orthorhombic AgMn2GaSe4 (space group Pmn2_1); r²SCAN+rVV10; V/N: 24.6 Å³/atom
tetragonal EuNi5InAs2 (space group P4/mmm); DFT-r2SCAN; shear modulus μ: 37 GPa; Young's modulus E: 100 GPa
cubic K2SiH6 (space group Fm-3m), compare: mixture; LDA against the same mixture; E(compound) − E(competing-phase mixture) in DFT-LDA: -111 meV per atom
orthorhombic Sb2Se2S (space group Pnma); DFT-HSE06; calculated band gap: 1.57 eV [experiment: Sb2Se2S (alloy, Pnma): band gap = 1.25 eV (nanostructure, optical absorption)]
Li2CuBN2 (space group P42/mnm); DFT-HSE06; calculated band gap: 3.33 eV
alpha-V2O5 (space group Pmmn); DFT-r2SCAN; calculated density: 3.39 g/cm³; energy relative to competing phases: 9 meV per atom; cohesive energy per atom: 5.83 eV per atom [experiment: density = 3.357 g/cm³ (rhombic, 291 K), cohesive energy = 3802 kJ/mol (orthorhombic, atomization energy at 0 K)]
monoclinic Lu5Re2O12 (space group C2/m); DFT-PBEsol; V/N: 12.3 Å³/atom
RbBa2Nb3O10 (space group Amm2); DFT-r2SCAN (remark: without LO-TO splitting); top zone-centre optical mode: 916 cm⁻¹
rhombohedral LiF3 (space group R-3m); DFT-PBE; ΔH_f: -1.43 eV per atom
monoclinic Co4NiRh (space group P2_1/m); DFT-r2SCAN; ΔH_f: 0.00 eV per atom
Cs4CrSiP4 (space group C2/m); r²SCAN+rVV10; magnetic moment per atom: 0.00 μB per atom
triclinic Mo3N4Te7I4 (space group P1); r²SCAN+rVV10; magnetic moment per atom: 0.00 μB per atom
Ti2NSe (space group P63/mmc); DFT-PBE; ΔH_f: -1.39 eV per atom
triclinic PdPt2I6 (space group P-1); DFT-HSE06; calculated band gap: 1.36 eV
cubic perovskite potassium metaniobate; DFT-r2SCAN; magnetic moment per atom: 0.00 μB per atom
tetragonal LiAl(BH4)4 (space group P-4); r²SCAN+rVV10; ΔH_f: -0.18 eV per atom
melanothallite (Cu2OCl2); DFT-r2SCAN; energy of the lowest non-altermagnetic order relative to the lowest altermagnetic order: -1.5 meV per magnetic atom
tetragonal NpOSe (space group P4/nmm); DFT-r2SCAN; calculated density: 10.38 g/cm³; energy relative to competing phases: -69 meV per atom; cohesive energy per atom: 5.99 eV per atom; density of states at the Fermi level: 0.06 per eV per atom
monoclinic Sr4PbO5 (space group C2/m); r²SCAN+rVV10; calculated density: 6.21 g/cm³; energy relative to competing phases: 23 meV per atom; cohesive energy per atom: 5.18 eV per atom
tetragonal LiBiPd2O4 (space group P4/nmm); DFT-r2SCAN; V/N: 13.0 Å³/atom [experiment: volume = 13.00 Å³/atom (diffraction)]
Ta2Mo3B4 (space group P-4m2), no spin; DFT-PBE; ΔH_f: -0.59 eV per atom
rhombohedral Mg3IrO6 (space group R-3); DFT-r2SCAN; magnetic moment per atom: 0.00 μB per atom
CsCl-type TlBr (space group Pm-3m); DFT-r2SCAN; magnetic moment per atom: 0.00 μB per atom
cubic NaCu4FeO8 (space group F-43m); DFT-r2SCAN; calculated density: 5.23 g/cm³; energy relative to competing phases: 63 meV per atom; cohesive energy per atom: 4.06 eV per atom
cubic Fe13Pt3 (space group Pm-3m); DFT-r2SCAN; calculated density: 10.74 g/cm³; energy relative to competing phases: 9 meV per atom; cohesive energy per atom: 5.02 eV per atom; density of states at the Fermi level: 0.46 per eV per atom
orthorhombic Au3IBr (space group Cmcm); DFT-r2SCAN; magnetic moment per atom: 0.00 μB per atom
tetragonal Cd2GeSiAs4 (space group I-4); r²SCAN+rVV10; ΔH_f: -0.16 eV per atom
tetragonal AgYS2 (space group I4_1md); DFT-PBE; magnetic moment per atom: 0.00 μB per atom
trigonal caesium antimony bromide; DFT-PBE; calculated minimum direct band gap: 2.02 eV [experiment: band gap = 2.36 eV (trigonal)]
monoclinic Y2CoAlO6 (space group P2_1/m); DFT-PBE; shear modulus μ: 102 GPa; Young's modulus E: 261 GPa
tetragonal LaEuAs (space group I4/mmm); DFT-r2SCAN; largest site-resolved magnetic moment: 6.89 μB; μ_0M: 1.01 T; magnitude of the spin polarisation P at the Fermi energy: 24 %; energy of the lowest non-ferromagnetic order relative to the ferromagnetic state: 4.9 meV per magnetic atom
Cs2S (space group Pnma); r²SCAN+rVV10; calculated density: 4.23 g/cm³; energy relative to competing phases: -170 meV per atom; cohesive energy per atom: 2.82 eV per atom [experiment: density = 4.19 g/cm³ (direct density measurement), cohesive energy = 2.74 eV per atom (heats of formation)]